DFT results

When the (010) face of TiCoSi (P21/m, #11) (7.3 Å thick) is calculated with PBEsol, the density of electronic states g(E) within roughly 0.2 eV on either side of the Fermi level is 0.881 states/eV per atom. When a freestanding sheet of TeSe2 (R-3m, #166) (3-layer stack) is calculated with r²SCAN+D3(BJ), the EA is 5.2 eV. When a neutral O vacancy (site 2 of 2) in Ca2ZnO3 (Immm) (30-atom cell) is calculated with r2SCAN, the calculated largest spacing between adjacent energy levels near the Fermi level is 2.268 eV and the calculated occupied-unoccupied gap is 2.268 eV. When neutral V_N in In3NAsSb (Cm, #8) (36 atoms per supercell, pure elements as reference) is calculated with PBEsol, the E_f is -0.1 eV. We ran HSE06 on SrCuGaN (P4/nmm, #129) (remark: doubtful) and found that its density of electronic states g(E) within roughly 0.2 eV on either side of the Fermi level is 0.218 states/eV per atom. We ran LDA on a freestanding sheet of GeBi2Se4 (R-3m, #166) (2-layer stack) and found that its EA is 5.2 eV. We ran rVV10 on B20 NiSi and found that its density of electronic states g(E) within roughly 0.4 eV on either side of the Fermi level is 0.360 states/eV per atom. We ran r²SCAN+D3(BJ) on Y3PSbAs (C2/m, #12) and found that its calculated E_gap is 0.0 eV. Measurements on TaCoTe2 (P21/c) find a = 8.152, b = 6.265, c = 7.795 Å (298 K, powder X-ray diffraction, on the paper's own axes). When TaCoTe2 (P21/c) is calculated with r²SCAN+D3(BJ), the lattice parameter a is 8.169 Å, the cell parameter along the b axis is 6.272 Å and the lattice parameter c is 7.716 Å. When Ir_Co (14-fold site) in Hf2ZrCo3 (P4/mmm, #123) (1-in-12 replacement) is calculated with PET-OMat-S (machine-learned potential), the energy of substitution is -1.1 eV. We ran PBEsol on LaPd2SbP (P4/nmm, #129) (remark: doubtful) and found that its density of electronic states g(E) within roughly 0.2 eV on either side of the Fermi level is 0.350 states/eV per atom. We ran r²SCAN+SOC on the (010) face of imiterite (Ag2HgS2) (11.8 Å thick) and found that its ionisation energy is 5.6 eV. When Ru4Rh3Co5 (P3m1) is calculated with PBEsol, the density of electronic states g(E) within roughly 0.4 eV on either side of the Fermi level is 1.192 states/eV per atom, the degree of spin polarisation around EF is -0.70 % and the largest atomic spin magnetic moment is 1.729 Bohr magnetons. We ran r2SCAN on Cd_Pd in La2Ir3PdAl4 (P-4m2, #115) (1-in-4 replacement) and found that its energy of substitution is 2.0 eV. We ran r²SCAN+SOC on Ga substituting for Pt (next to 4 Mo and 8 W) in W3Mo3Pt2 (P4mm) (1 in 8) and found that its density of electronic states g(E) within roughly 0.4 eV on either side of the Fermi level is 0.702 states/eV per atom. We ran HSE06 on the (100) face of Sc5CN4 (I4/m, #87) (10.7 Å thick) (remark: doubtful: it includes the strain energy of another functional's geometry) and found that its E_surf is 1.9 J m⁻². When the (110) face of ScHf4Rh5 (P4/mmm, #123) (6.9 Å thick) is calculated with HSE06, the WF is 4.1 eV. When MoN (Cmcm, #63) is calculated with BEEF-vdW, the density of electronic states g(E) within roughly 0.4 eV on either side of the Fermi level is 0.411 states/eV per atom. We ran r²SCAN+rVV10 on the (110) face of YPdNiIn (F-43m, #216) (4.6 Å thick) and found that its WF is 3.2 eV. We ran r2SCAN on a neutral O vacancy (site 1 of 2) in Sc2IrO6 (P42/mnm) (36-atom cell) and found that its density of electronic states g(E) within roughly 0.4 eV on either side of the Fermi level is 0.598 states/eV per atom. When neutral v_Ca (site 2 of 3) in Ca5VO6 (C2/m, #12) (cell size N_atoms = 36) is calculated with HISS (remark: not the ground state; doubtful), the calculated largest spacing between adjacent energy levels near the Fermi level is 3.584 eV. When the (11-20) surface of Ru3RhPt2 (P3m1) (5.4 Å film) is calculated with r²SCAN+D3(BJ), the E_surf is 3.4 J m⁻². When Sb substituting for Ge (site 2 of 2) in BaCaRh2Ge2 (P4mm) (1 in 8) is calculated with AM05 (remark: doubtful: it includes the strain energy of another functional's geometry), the energy of substitution is 0.1 eV. We ran SOGGA on TiIrCo (P63/mmc, #194) and found that its density of electronic states g(E) within roughly 0.4 eV on either side of the Fermi level is 0.798 states/eV per atom. We ran PBEsol on neutral V_O (next to 3 Pt) in a sheet of SnPt2O6 (27 atoms per supercell, pure elements as reference) and found that its E_f is 2.4 eV. We ran r2SCAN on BaSr3Cu2O6 (C2, #5) and found that its atomic volume is 15 Å3/atom. We ran HSE06 on the (110) face of Mg8La (I4/mmm, #139) (20.3 Å thick) (remark: doubtful: it includes the strain energy of another functional's geometry) and found that its E_surf is 0.8 J m⁻². When PdNiZnIn (F-43m) is calculated with GAM, the atomic volume is 16 Å3/atom. In experiments on bulk GaAs (F-43m), the band gap is 1.43 eV (bulk). When the (100) face of GaAs (P42/mnm, #136) (6.9 Å thick) is calculated with r2SCAN, the calculated E_gap is 1.1 eV. We ran r2SCAN on neutral V_Al (next to 6 Al, 2 Pt, 2 Rh and 4 Ru) in RuRhPtAl3 (Amm2, #38) (cell size N_atoms = 24) and found that its mean outward NN displacement Δr around the defect is -0.013 Å and its displacement d_max of the most displaced host atom is 0.061 Å. We ran r2SCAN on neutral V_Ca in Ca2Au3Zn4Sn (P-4m2, #115) (cell size N_atoms = 30) and found that its density of electronic states g(E) within roughly 0.4 eV on either side of the Fermi level is 0.373 states/eV per atom. When the (100) face of Cs2PdHgCl6 (I4/mmm, #139) (14.8 Å thick) is calculated with TASK, the EA is 4.4 eV.